We ran PBE+U on Mn<sub>5</sub>Na<sub>2</sub>O<sub>14</sub>Si<sub>4</sub> (P1, #1) and found that its unit-cell parameter a is 5.639 Å, its b is 7.834 Å and its lattice parameter c is 8.398 Å.
When Pt2Si3 (P63/mmc) is calculated with RPBE, the electronic DOS in a window of about ±0.2 eV centered on the Fermi energy is 0.311 states/eV per atom.
When BaSrTi2O6 (P4/mmm) (+2.4% uniaxial strain along [100], other dimensions held) is calculated with RPBE, the orientationally averaged effective hole mass (harmonic average) is 1.246 mₑ, the E(ε) − E(0) is 6.795 meV/atom and the tension-positive uniaxial stress is 6.777 GPa.
We ran DFT (LDA) on Fe3Zn (Fm-3m) (at 5 GPa) and found that its calculated electronic band gap is 0.00 eV.
When CaMoO<sub>6</sub>Ti (P312, #149) (ε = +2% along [0001], all other strain components zero) is calculated with AM05, the calculated electronic band gap is 2.70 eV.
We ran bond-order (force field) on ZnCdTe2 (P-4m2) (+3.6% biaxial strain in the (001) plane) and found that its cell volume per atom is 31.4 Å^3/atom.
When cadmium germanium phosphide chalcopyrite (ε = +1.5% along [100], all other strain components zero) is calculated with DFT-r2SCAN, the mean distance to the closest neighbouring atom is 2.404 Å, the distance from cadmium to the closest atom in its first coordination shell is 2.581 Å and the maximum distance from Cd to its first-shell neighbors is 2.583 Å.
We ran DFT-PBE on Co<sub>6</sub>MoW (P-6m2, #187) (remark: doubtful: it includes the strain energy of another functional's geometry) and found that its ΔH<sub>f</sub> is -0.03 eV/atom.
We ran DFT-PBE on a 2D form of AuBr (gold(I) bromide) and found that its electron affinity χ is 3.40 eV.
When epsilon-titanium hydride (+1% equibiaxial strain in (110), other strain components zero) is calculated with DFT-PBEsol, the electronic DOS in a window of about ±0.2 eV centered on the Fermi energy is 0.405 states/eV per atom, the Fermi-surface average of v<sub>F</sub> is 2.297 10⁵ m/s, the E(ε) − E(0) is 1.160 meV/atom and the average of the two in-plane principal stresses (tension taken as positive) is 2.904 GPa.
We ran DFT-PBEsol on GeO<sub>6</sub>Si<sub>2</sub> (C2, #5) (+1.6% equibiaxial strain in (100), other strain components zero) and found that its mean distance to the closest neighbouring atom is 1.640 Å, its distance from germanium to the closest atom in its first coordination shell is 1.741 Å and its maximum distance from Ge to its first-shell neighbors is 1.744 Å.
We ran PBE+D3(BJ) on HfPtSe4 (P2/m) and found that its unit-cell parameter a is 5.878 Å, its b is 3.743 Å, its lattice parameter c is 6.112 Å, its volumetric mass density is 8.521 g/cm3, its mean distance to the closest neighbouring atom is 2.575 Å and its angle between the a and c axes of the conventional cell is 92.19 degrees.
We ran SevenNet-0 (machine-learned potential) on GeVZn<sub>2</sub> (P4/mmm, #123) (remark: doubtful: it relaxed to a cell whose proportions differ from the given one's by over 8%) and found that its G<sub>H</sub> is 29.06 GPa, its VRH-averaged elastic modulus E is 81.42 GPa, its elastic stiffness coefficient c<sub>11</sub> is 178.5 GPa, its elastic stiffness coefficient c<sub>12</sub> is 159.8 GPa, its elastic stiffness coefficient c<sub>13</sub> is 108.6 GPa and its elastic stiffness coefficient c<sub>33</sub> is 152.0 GPa.
We ran PET-OMat-S (machine-learned potential) on SiC (silicon carbide) (P3m1, #156) (remark: doubtful: it includes the strain energy of another functional's geometry) and found that its ΔH<sub>f</sub> is 0.50 eV/atom. Experiment gives SiC (3C, F-43m) a formation enthalpy of -62.7 kJ/mol (298 K).
When Al<sub>2</sub>LaLuO<sub>6</sub> (R32, #155) is calculated with DFT-PBE, the average electron effective mass is 1.77 mₑ.
When CoMnNiPt (Pmmm, #47) is calculated with PET-OMat-S (machine-learned potential), the ΔH<sub>f</sub> is -0.17 eV/atom.
We ran rev-vdW-DF2 on Ni11Ge2Se4 (P4mm) (+1.2% biaxial strain in the (001) plane) and found that its electronic DOS in a window of about ±0.4 eV centered on the Fermi energy is 0.709 states/eV per atom, its E(ε) − E(0) is 2.208 meV/atom and its average of the two in-plane principal stresses (tension taken as positive) is 1.919 GPa.
We ran HSE03 on cuprite copper(I) oxide (biaxially strained by -1.2% in the (001) plane) and found that its calculated smallest valence-to-conduction band gap at the same k-point is 1.811 eV. Measurements on unstrained Cu2O (Pn-3m) find a band gap of 2.17 eV (300 K, direct).
When InN<sub>2</sub>Sc (P3m1, #156) is calculated with DFT-PBEsol, the lowest optical-branch frequency at the BZ center (negative for an imaginary mode) is 121.2 cm^-1, the ε<sub>∞</sub> (isotropic average) is 6.930 and the directionally averaged long-wavelength refractive index is 2.632.
When AgCl<sub>6</sub>Cs<sub>2</sub>Y (Fm-3m, #225) is calculated with DFT-PBEsol, the static relative permittivity is 11.5.
We ran MACE-MPA-0 (machine-learned potential) on CaLi<sub>2</sub> (Fd-3m, #227) (1.5 GPa) and found that its cell volume per atom is 25.4 Å^3/atom. In the lab, CaLi2 (Fd-3m) at ambient pressure shows a volume of 28.94 Å³/atom (diffraction).
We ran DFT-r2SCAN on AsPTa<sub>2</sub> (Imm2, #44) (remark: doubtful: the average over energy may be far from the value at the Fermi level itself, and can even change the other way) and found that its electronic DOS in a window of about ±0.2 eV centered on the Fermi energy is 0.122 states/eV per atom.
We ran DFT-PBE on tetragonal zirconium dioxide (remark: without LO-TO splitting) and found that its highest Γ-point phonon frequency is 621 cm^-1. As measured, it has a highest zone-centre phonon of 648 cm⁻¹ (tetragonal, powder, Raman spectroscopy).
We ran DFT-PBEsol on CCaFKO<sub>3</sub> (P-6m2, #187) and found that its static relative permittivity is 8.4.
When C<sub>3</sub>N<sub>3</sub>NbTa<sub>5</sub> (Imm2, #44) is calculated with DFT-PBE, the calculated electronic band gap is 0.00 eV.
When Ge<sub>4</sub>PtSe<sub>3</sub>Te<sub>2</sub> (R3m, #160) is calculated with DFT-PBEsol, the cell volume per atom is 21.9 Å^3/atom.
We ran DFT-PBEsol on BiHf<sub>2</sub>KO<sub>6</sub> (Pmm2, #25) (ε = +3% along [100], all other strain components zero) (remark: doubtful) and found that its orientationally averaged effective hole mass (harmonic average) is 1.711 mₑ and its E(ε) − E(0) is 9.204 meV/atom.
When CdGeMgO<sub>6</sub>Sn (R3, #146) (biaxially strained by -1.5% in the (0001) plane) is calculated with DFT-r2SCAN, the average electron effective mass is 0.26 mₑ.
When rhombohedral copper scandium oxide is calculated with GW (G₀W₀@PBE), the calculated electronic band gap is 3.49 eV. As measured, it has an optical gap of 3.88 eV (3-layer polytype, powder, UV-vis absorption spectra).
We ran DFT-PBEsol on Co<sub>2</sub>Fe<sub>5</sub>NiPd<sub>2</sub> (Amm2, #38) (under uniaxial strain of -1% in the [100] direction) and found that its unit-cell parameter a is 2.660 Å, its b is 4.153 Å, its lattice parameter c is 21.51 Å, its volumetric mass density is 9.345 g/cm3, its mean distance to the closest neighbouring atom is 2.425 Å and its distance from cobalt to the closest atom in its first coordination shell is 2.321 Å.
We ran SevenNet-0 (machine-learned potential) on Cu3TeS3Cl (R3m) (+0.8% biaxial strain in the (0001) plane) and found that its E(ε) − E(0) is 0.163 meV/atom and its average of the two in-plane principal stresses (tension taken as positive) is 0.221 GPa.
We ran MACE-MPA-0 (machine-learned potential) on Sn (tin) (Pm-3m, #221) and found that its cell volume per atom is 29.2 Å^3/atom. As measured, Sn (I41/amd) has a volume of 27.06 Å³/atom (298 K, diffraction).